First-principles data

PET-OMat-S (machine-learned potential) gives an I_Te center in wurtzite magnesium telluride [P63mc] (1 out of 18) a substitutional energy of 0.64 eV.

LDA predicts that the (100) face of Al6VY [I4mm] (film thickness 8.0 Å) has a calculated energy band gap of 0.00 eV.

r2SCAN gives SbTiO3 [R3m] an average volume per atom of 13.7 Å³ per atom.

PBE+D3 gives a F_S center (site 2 of 2) in aluminum thiophosphate [P222] (1 out of 16) a cell spin magnetic moment of 1 Bohr magnetons and a maximum site-projected spin moment of 0.404 Bohr magnetons.

HSE06 predicts that Al2GaAs3 [Imm2] has a calculated energy band gap of 2.12 eV.

PBE gives a (11-20)-cut slab of AlN2Sc (~9 Å thick ({110} of the parent cubic lattice), outermost Al replaced by In) an EA of 3.25 eV.

PBE+D3(BJ) predicts that NbSbSe4 [P2/m] has an a-axis lattice constant of 5.808 Å, a length of lattice vector b of 3.665 Å, a lattice parameter c of 6.774 Å, a volumetric mass density of 6.113 g/cm^3, an average nearest-neighbour interatomic distance of 2.622 Å and a β angle of the conventional unit cell of 92.03 deg.

LDA predicts that As4FeNi [R-3m] has a near-Fermi-level density of states (DOS, window half-width ≈ 0.4 eV) of 0.584 states/eV per atom.

r2SCAN gives MnPdSi [P-62m] an E_form of -0.54 eV atom⁻¹.

PET-OMAD-S+D3(BJ) (machine-learned potential) gives an atomically thin sheet of AlB3P4 (remark: doubtful: the cell and its end members may not have kept one structure) an alloy formation energy referenced to the corresponding BP and AlP sheets of 193.8 meV atom⁻¹.

PBE gives the (11-20) surface of MgSnN2 [P3m1] (5.2 Å film) an E_vac − E_VBM of 5.10 eV.

PBE predicts that copper gallium disulfide [P3m1] has an average volume per atom of 19.4 Å³ per atom. Measurements on CuGaS2 (I-42d) find a volume of 18.75 Å³/atom (diffraction).